Calculated properties

| Formula | Symmetry | Case | Method | Remark | Result | measured |
|---|---|---|---|---|---|---|
| ordered CdSn0.5Ge0.5O3 | R3 | - | PBEsol | - | formation energy from the elements -1.5 eV/atom | - |
| ordered Sn0.25Ge0.25Si0.5O2 | Cmm2 | -2% biaxial strain in the (001) plane | HSE06@PBE | - | calculated electronic band gap 4.7 eV | - |
| InTe | - | sheet, +2% biaxial strain in its plane | LDA | without LO-TO splitting | highest optical phonon frequency at Γ 206 cm^-1 | - |
| Hf3Pt | P6_3/mmc | at 10 GPa | PBE | - | V/N 19 Å³ per atom | - |
| MgSiO3 | C2/m | +2% biaxial strain in the (001) plane, other dimensions held | rigid-ion Morse (force field) | - | total energy per atom referenced to zero strain 10.13 meV atom⁻¹; mean in-plane stress σ∥ (positive = tensile) 7.952 GPa | - |
| HfTiV2O8 | C222 | -0.5% biaxial strain in the (010) plane | PBEsol | - | V/N 12 Å³ per atom | - |
| ordered MoSSe0.5Te0.5 | P3m1 | +2% uniaxial strain along [0001] | GW (G0W0 from PBE) | doubtful | calculated electronic band gap 0.9 eV | - |
| BiNbO4 | Cmmm | - | PET-OMAD-S (machine-learned potential) | - | modulus of rigidity (Hill average) 60.06 GPa; VRH Young's modulus 159.5 GPa | - |
| L12 Pd3Pt | Pm-3m | on the lattice of Pd3Fe | PBE | - | DOS near EF (about ±0.2 eV) 1.884 states/eV per atom; mean Fermi velocity ⟨vF⟩ 2.788 10⁵ m/s | - |
| AgAlSSe | R3m | - | MACE-MPA-0 (machine-learned potential) | - | K0 46 GPa | - |
| Sr3CaCr4O12 | Pm | - | r2SCAN | - | highest spin moment of any atom 1.940 μ_B | - |
| α-CsPbI3 | Pm-3m | - | RPBE | - | νH 0.293; longitudinal sound speed in the polycrystalline material 2.173 km s⁻¹; vt (polycrystal) 1.177 km s⁻¹; elastic Debye temperature θD 101.9 K | - |
| ordered Ge0.8Si0.2 | Imma | -2% biaxial strain in the (010) plane | GFN1-xTB (tight binding) | - | V/N 23 Å³ per atom | - |
| AuInO2 | P4mm | - | PBE+D3(BJ) | - | lattice constant a 3.980 Å; c-axis lattice parameter 3.552 Å; mass per unit volume 10.14 g/cm³; average nearest-neighbor distance 2.213 Å | - |
| NaMgP | P4/nmm | - | PBEsol+D3(BJ)-ATM | - | modulus of rigidity (Hill average) 26.18 GPa; VRH Young's modulus 65.40 GPa; stiffness matrix element C11 95.21 GPa; stiffness matrix element C12 8.14 GPa; stiffness matrix element C13 25.23 GPa | - |
| diamond cubic Si | Fd-3m | - | SCAN | - | K0 97 GPa | bulk modulus 98 GPa (cubic diamond, 298 K) |
| ordered W0.75Mo0.25Se1.5Te0.5 | P3m1 | +0.75% biaxial strain in the (0001) plane | PBE+D3(BJ) | - | V/N 21 Å³ per atom | - |
| SnMoS4 | P-6m2 | -2% biaxial strain in the (0001) plane | PBE+D3(BJ) | without LO-TO splitting | highest optical phonon frequency at Γ 439 cm^-1 | - |
| L10 NiFe | - | +0.75% uniaxial strain along [001] | LAK | - | net magnetic moment μ 1.8 μB per atom | unstrained Fe0.5Ni0.5 (alloy, Fm-3m): saturation moment per atom 1.65 μB (magnetisation) |
| TaCrN2 | P3m1 | - | MACE-MPA-0 (machine-learned potential) | - | modulus of rigidity (Hill average) 68.68 GPa; VRH Young's modulus 185.8 GPa; stiffness matrix element C11 359.3 GPa; stiffness matrix element C12 229.5 GPa; stiffness matrix element C13 138.3 GPa; stiffness matrix element C33 243.8 GPa | - |
| SrRu2As2 | I4/mmm | -3% uniaxial strain along [100] | LDA | - | DOS near EF (about ±0.2 eV) 0.373 states/eV per atom; total energy per atom referenced to zero strain 8.095 meV atom⁻¹; uniaxial normal stress (compression negative) -3.931 GPa | - |
| TaNb2C3 | Immm | - | PBE | - | V/N 11 Å³ per atom | - |
| TaNbCN | P4/mmm | +1.5% uniaxial strain along [001] | SCAN | - | V/N 11 Å³ per atom | - |
| CsCl-type MgAg | - | +3% uniaxial strain along [110] | PBE | without LO-TO splitting | highest optical phonon frequency at Γ 200 cm^-1 | - |
| Co3NiSi8 | Pm-3m | -1.5% biaxial strain in the (110) plane | PW91 | doubtful | DOS near EF (about ±0.4 eV) 0.291 states/eV per atom | - |
| rock-salt NaBr | Fm-3m | -1.2% biaxial strain in the (001) plane | PBE | - | total energy per atom referenced to zero strain 1.620 meV atom⁻¹; mean in-plane stress σ∥ (positive = tensile) -0.593 GPa | - |
| WTiO4 | P21/c | +2% uniaxial strain along [100] | PBEsol | - | DOS near EF (about ±0.4 eV) 0.549 states/eV per atom | - |
| Fe3PtNi4 | P4/mmm | - | WC | - | net magnetic moment μ 1.4 μB per atom | - |
| matlockite-type SrFBr | - | - | r2SCAN | doubtful | mh* (harmonic average over directions) 1.257 m0 | - |
| IrCo5 | C2/m | - | SevenNet-0 (machine-learned potential) | - | lowest Γ-point phonon frequency excluding acoustic modes (imaginary reported as negative) 93.39 cm^-1 | - |
| CuAu-ordered AlGaAs2 | P-4m2 | -1.5% biaxial strain in the (110) plane | SevenNet-0+D3(BJ) (machine-learned potential) | - | total energy per atom referenced to zero strain 2.959 meV atom⁻¹; mean in-plane stress σ∥ (positive = tensile) -1.392 GPa | - |
| Al2AsSb | R3m | +1.5% biaxial strain in the (0001) plane | LDA | - | lattice constant a 4.225 Å; c-axis lattice parameter 20.27 Å; mass per unit volume 3.985 g/cm³; average nearest-neighbor distance 2.515 Å; smallest first-neighbour distance of aluminum 2.452 Å; maximum first-shell bond length around aluminum 2.648 Å | - |